First-principles data

crystal & space group & system & method & remark & theoretical E$_{g}$ (direct) [eV] & measured \\
\hline
Ge4NF4Cl & - & sheet & DFT (PBEsol) & - & 3.303 & - \\
LaSb5O12 & R-3m & -1.2% biaxial strain in the (0001) plane & HSEsol & - & 4.709 & - \\
SbGaS$_{2}$Te & Imm2, orthorhombic & at 3 GPa & PBE0 & - & 1.034 & - \\
ordered PbTe$_{0.5}$S$_{0.5}$ & R$\bar{3}$m, rhombohedral & +3% equibiaxial strain in (0001) & PBE0 & - & 1.658 & - \\
ordered CuInS$_{1.5}$Se$_{0.5}$ & C2, monoclinic & uniaxial [010] strain of +1%, laterally clamped & DFT (PBE) & doubtful: the gap is so narrow that the bands may be crossed or inverted & 0.028 & CuInS1.5Se0.5 (alloy, I-42d): band gap 1.33 eV (film, 295 K, optical transmission) \\
Sn4S7Se & R3m & -2.4% biaxial strain in the (10-10) plane & HSE06@PBE & - & 1.437 & - \\
ScAlO$_{3}$ & R3c, rhombohedral & - & GW (G0W0@PBE) & - & 7.366 & - \\
SiO$_{2}$ & C2/c, monoclinic & -2.25% biaxial (001) strain at constant perpendicular cell length & PBE+D3 & - & 5.926 & unstrained SiO2 (P42/mnm): optical gap 8.75 eV (single crystal, 290 K, optical absorption threshold) \\
cubic perovskite BaZrO$_{3}$ & - & - & GW (G0W0@PBE) & - & 4.849 & smallest direct gap 4.86 eV (cubic perovskite, UV-visible transmittance) \\
ordered Y$_{3}$Al$_{0.5}$Ga$_{0.5}$N$_{4}$ & C2/m, monoclinic & - & DFT (LDA) & - & 0.699 & - \\
ordered W$_{0.5}$Mo$_{0.5}$Se$_{2}$ & P$\bar{6}$m2, hexagonal & -1% equibiaxial strain in (0001) & HSE06@PBE & - & 2.086 & unstrained W0.5Mo0.5Se2 (alloy, P63/mmc): smallest direct gap 1.6 eV (80 K, reflectance) \\
InSbSTe$_{2}$ & - & 2D slab & DFT (PBE) & - & 0.984 & - \\
NaSbTe$_{2}$ & R$\bar{3}$m, rhombohedral & - & HSE06@PBE & - & 1.491 & NaSbTe2 (alloy, Fm-3m): band gap 0.47 eV \\
ordered Hf$_{0.75}$Zr$_{0.25}$O$_{2}$ & Pmm2, orthorhombic & at 2 GPa & HSE06@PBE & - & 6.520 & - \\
Li$_{4}$CaB$_{2}$O$_{6}$ & Pnnm, orthorhombic & +1.5% equibiaxial strain in (100) & HSE06@PBE & - & 6.362 & - \\
Mg$_{5}$ZnO$_{6}$ & P2/m, monoclinic & -3.6% uniaxial strain parallel to [001] & PBE+D3 & - & 3.647 & - \\
O3-NaCoO2 & R-3m & - & GW (G0W0@PBEsol) & - & 1.792 & - \\
vacancy-ordered double perovskite Rb$_{2}$SnBr$_{6}$ & Fm$\bar{3}$m, cubic & with the lattice vectors of Cs$_{2}$SnBr$_{6}$ & PBE0@PBE & - & 3.119 & - \\
Cd3Mg3S5Te & P3m1 & - & PBE0@PBE & - & 1.699 & - \\
ordered Ba$_{0.5}$Sr$_{0.5}$TiO$_{3}$ & P4/mmm, tetragonal & uniaxial [001] strain of +1.5%, laterally clamped & GLLB-SC & - & 3.875 & Ba0.5Sr0.5TiO3 (alloy, Pm-3m): smallest direct gap 3.96 eV (film, optical transmittance) \\
ordered Ga$_{0.5}$Al$_{0.5}$P$_{0.875}$Sb$_{0.125}$ & Pm, monoclinic & - & HSE06@PBE & - & 1.212 & - \\
TiO$_{2}$-II & Pbcn, orthorhombic & - & PW91 & - & 2.639 & TiO2 (anatase, I41/amd): smallest direct gap 3.98 eV (experiment quoted from earlier work) \\
GeZr3O8 & R-3m & - & DFT (r2SCAN) & - & 2.785 & - \\
bismoclite (BiOCl) & - & +2% uniaxial strain parallel to [001] & HSE06@PBE & - & 4.151 & unstrained BiOCl (P4/nmm): smallest direct gap 3.5 eV (298 K, optical absorption) \\